{"compound": "Co19Pr5B6", "space_group": "P6/mmm, no. 191", "method": "r²SCAN", "remark": "4f moments left out; the magnetic order is undecided", "maximum local magnetic moment [μ_B]": 1.94, "volume magnetization μ0M [T]": 0.58, "abs((N_↑ − N_↓)/(N_↑ + N_↓)) at EF [%]": 45, "measured": "saturation moment per atom 0.79 μB (saturation magnetization)"}
{"compound": "Os7Sc4Ge6", "space_group": "Im-3m, no. 229", "method": "r²SCAN", "maximum local magnetic moment [μ_B]": 0.17, "volume magnetization μ0M [T]": 0.05, "abs((N_↑ − N_↓)/(N_↑ + N_↓)) at EF [%]": 12}
{"compound": "HfFeAl5", "space_group": "P4/mmm", "method": "r²SCAN", "maximum local magnetic moment [μ_B]": 1.26, "volume magnetization μ0M [T]": 0.00, "abs((N_↑ − N_↓)/(N_↑ + N_↓)) at EF [%]": 0.00, "ferromagnetic stabilization energy relative to the lowest competing magnetic order [meV per magnetic atom]": -37.1}
{"compound": "Fe3Co4Ga", "space_group": "P4/mmm", "method": "r²SCAN", "maximum local magnetic moment [μ_B]": 3.07, "volume magnetization μ0M [T]": 1.91, "abs((N_↑ − N_↓)/(N_↑ + N_↓)) at EF [%]": 80, "ferromagnetic stabilization energy relative to the lowest competing magnetic order [meV per magnetic atom]": 241}
{"compound": "MnCu2SiSe4", "space_group": "Pmn21, no. 31", "method": "r²SCAN", "maximum local magnetic moment [μ_B]": 4.27, "volume magnetization μ0M [T]": 0.00, "ferromagnetic stabilization energy relative to the lowest competing magnetic order [meV per magnetic atom]": -6}
{"compound": "Ba3VO6", "space_group": "Cmc21", "method": "r2SCAN+U", "remark": "the magnetic order is undecided", "maximum local magnetic moment [μ_B]": 0.51, "volume magnetization μ0M [T]": 0.06}
{"compound": "Co3PdN", "space_group": "Pm-3m", "method": "r²SCAN", "maximum local magnetic moment [μ_B]": 1.74, "volume magnetization μ0M [T]": 1.21, "abs((N_↑ − N_↓)/(N_↑ + N_↓)) at EF [%]": 82, "ferromagnetic stabilization energy relative to the lowest competing magnetic order [meV per magnetic atom]": 91, "measured": "Co3PdN (Pm-3m): ordered moment 1.2 μB (film, for Co, magnetometry)"}
{"compound": "GaCo5Mn4", "space_group": "P4/mmm, no. 123", "method": "r²SCAN", "maximum local magnetic moment [μ_B]": 3.15, "volume magnetization μ0M [T]": 0.00, "abs((N_↑ − N_↓)/(N_↑ + N_↓)) at EF [%]": 0.00, "ferromagnetic stabilization energy relative to the lowest competing magnetic order [meV per magnetic atom]": -6}
{"compound": "MgNi4O8", "space_group": "R-3m", "method": "r2SCAN+U", "maximum local magnetic moment [μ_B]": 1.71, "volume magnetization μ0M [T]": 0.00, "ferromagnetic stabilization energy relative to the lowest competing magnetic order [meV per magnetic atom]": -4}
{"compound": "CrMnF5", "space_group": "C2/c, no. 15", "method": "r2SCAN+U", "remark": "the magnetic order is undecided", "maximum local magnetic moment [μ_B]": 4.18, "volume magnetization μ0M [T]": 1.031, "ferromagnetic stabilization energy relative to the lowest competing magnetic order [meV per magnetic atom]": 0.0}
{"compound": "Co4Fe", "space_group": "I4/m, no. 87", "method": "r²SCAN", "maximum local magnetic moment [μ_B]": 3.00, "volume magnetization μ0M [T]": 2.21, "abs((N_↑ − N_↓)/(N_↑ + N_↓)) at EF [%]": 64, "ferromagnetic stabilization energy relative to the lowest competing magnetic order [meV per magnetic atom]": 197, "measured": "Fe0.2Co0.8 (alloy): saturation moment per atom 1.95 μB"}
{"compound": "Fe2Y2Cl", "space_group": "P63/mmc, no. 194", "method": "r²SCAN", "remark": "the magnetic order is undecided", "maximum local magnetic moment [μ_B]": 1.58, "volume magnetization μ0M [T]": 0.21, "abs((N_↑ − N_↓)/(N_↑ + N_↓)) at EF [%]": 6, "ferromagnetic stabilization energy relative to the lowest competing magnetic order [meV per magnetic atom]": 1}
{"compound": "FeMoP", "space_group": "Pnma, no. 62", "method": "r²SCAN", "remark": "the magnetic order is undecided", "maximum local magnetic moment [μ_B]": 0.44, "volume magnetization μ0M [T]": 0.00, "abs((N_↑ − N_↓)/(N_↑ + N_↓)) at EF [%]": 0.00, "ferromagnetic stabilization energy relative to the lowest competing magnetic order [meV per magnetic atom]": -4}
{"compound": "GaTi2", "space_group": "P63/mmc, no. 194", "method": "r²SCAN", "maximum local magnetic moment [μ_B]": 1.05, "volume magnetization μ0M [T]": 0.18, "abs((N_↑ − N_↓)/(N_↑ + N_↓)) at EF [%]": 24, "ferromagnetic stabilization energy relative to the lowest competing magnetic order [meV per magnetic atom]": 36}
{"compound": "GdLa3O", "space_group": "Pm-3m, no. 221", "method": "r²SCAN", "maximum local magnetic moment [μ_B]": 7.86, "volume magnetization μ0M [T]": 0.00, "abs((N_↑ − N_↓)/(N_↑ + N_↓)) at EF [%]": 0.00, "ferromagnetic stabilization energy relative to the lowest competing magnetic order [meV per magnetic atom]": -133}
{"compound": "PbAgF6", "space_group": "P-1, no. 2", "method": "r²SCAN", "remark": "the magnetic order is undecided", "maximum local magnetic moment [μ_B]": 0.60, "volume magnetization μ0M [T]": 0.10}